DFT results

When ordered Ag2Al0.25Ga0.75 (Cm) is calculated with PBEsol, the enthalpy of formation is -0.05 eV/atom. When Ga2Al6N4SbAs3 (Cm) is calculated with r2SCAN (remark: doubtful: it includes the strain energy of another functional's geometry), the enthalpy of formation is -0.51 eV/atom. We ran r2SCAN on B4PAs2Sb (Cm) and found that its enthalpy of formation is -0.04 eV/atom. When FeNi7 (P-6m2) is calculated with SCAN+rVV10 (remark: doubtful: it includes the strain energy of another functional's geometry), the enthalpy of formation is 0.01 eV/atom. When platinum digermanide (Fm-3m) is calculated with PBEsol, the enthalpy of formation is -0.35 eV/atom. When LiBiZr2O6 (R3) is calculated with MACE-MPA-0 (machine-learned potential), the enthalpy of formation is -2.72 eV/atom. When Ag2In3 (C2/m) is calculated with optB88-vdW (remark: doubtful: it relaxed to a cell whose proportions differ from the given one's by over 8%), the enthalpy of formation is 0.03 eV/atom. Experiment gives ScZn (Pm-3m) a formation enthalpy of -83 kJ/mol (298 K, high-temperature direct synthesis calorimetry). When B2 ScZn is calculated with LDA (remark: doubtful: it includes the strain energy of another functional's geometry), the enthalpy of formation is -0.31 eV/atom. When LaY2Fe4Ni5 (C2) is calculated with PBEsol, the enthalpy of formation is -0.18 eV/atom. We ran PBEsol on PrAgSb2 (P4/nmm) and found that its enthalpy of formation is -0.69 eV/atom. We ran HSE06 on Co2NiAgAl4 (Cmmm) (remark: doubtful: it includes the strain energy of another functional's geometry) and found that its enthalpy of formation is -0.35 eV/atom. When Mn5Co (Cmmm) is calculated with SOGGA (remark: doubtful: it includes the strain energy of another functional's geometry), the enthalpy of formation is 0.01 eV/atom. When GeSi5 (Pmn21) is calculated with r2SCAN, the enthalpy of formation is 0.01 eV/atom. We ran r2SCAN on ordered YP0.8Sb0.2 (R-3m) and found that its enthalpy of formation is -1.78 eV/atom. We ran r2SCAN on Ag2PO4 (Fddd) (remark: doubtful: it relaxed to a cell whose proportions differ from the given one's by over 8%) and found that its enthalpy of formation is -1.33 eV/atom. When Ti8Ru6CuAg (Fmm2) is calculated with SCAN+rVV10 (remark: doubtful: it includes the strain energy of another functional's geometry), the enthalpy of formation is -0.66 eV/atom. We ran HSE06 on half-Heusler TiIrAs (F-43m) (remark: doubtful: it includes the strain energy of another functional's geometry) and found that its enthalpy of formation is -1.09 eV/atom. In experiments on Ag3Sn (ε, Pmmn), the formation enthalpy is -16.7 kJ/mol (298 K, nominal composition Ag0.744Sn0.256, tin solution calorimetry). We ran r2SCAN on Ag3Sn (Cmcm) and found that its enthalpy of formation is 0.08 eV/atom. When Pd2Au8InSn (P-1) is calculated with PBEsol, the enthalpy of formation is -0.16 eV/atom. When Al3In2As2Sb3 (Cm) is calculated with r²SCAN+rVV10 (remark: doubtful: it includes the strain energy of another functional's geometry), the enthalpy of formation is -0.31 eV/atom. When Nb2IrSi2 (P4/mbm) is calculated with HSE06 (remark: doubtful: it includes the strain energy of another functional's geometry), the enthalpy of formation is -0.81 eV/atom. We ran LDA on WTi2Si2C5 (R3m) (remark: doubtful: it includes the strain energy of another functional's geometry) and found that its enthalpy of formation is 0.07 eV/atom. We ran PET-OMAD-S (machine-learned potential) on ZrIrPtZn (I-4m2) and found that its enthalpy of formation is -0.77 eV/atom. We ran HSE06 on TiNb2Ru6Al3 (Immm) (remark: doubtful: it includes the strain energy of another functional's geometry) and found that its enthalpy of formation is -0.96 eV/atom. When TiNiAl3 (Cmcm) is calculated with r2SCAN, the enthalpy of formation is -0.30 eV/atom. We ran r2SCAN on AlVO4 (F-43m) and found that its enthalpy of formation is -2.82 eV/atom. We ran LDA on a nanosheet of vanadium pentoxide (C2/m) (1 monolayer) and found that its enthalpy of formation is -2.44 eV/atom. When Hf4Zr4Ir4Co3Ni (P-43m) is calculated with r2SCAN (remark: not the ground state), the enthalpy of formation is -0.69 eV/atom. We ran PBEsol on NiRu7Si12 (C222) and found that its enthalpy of formation is -0.60 eV/atom. We ran BEEF-vdW on Mo2WNi3P3 (Amm2) and found that its enthalpy of formation is -0.48 eV/atom. When ScBi3S6 (P21/m) is calculated with r2SCAN (remark: doubtful: it includes the strain energy of another functional's geometry), the enthalpy of formation is -0.78 eV/atom. When Sr3BiO6 (R-3) is calculated with LDA (remark: doubtful: it includes the strain energy of another functional's geometry), the enthalpy of formation is -2.33 eV/atom.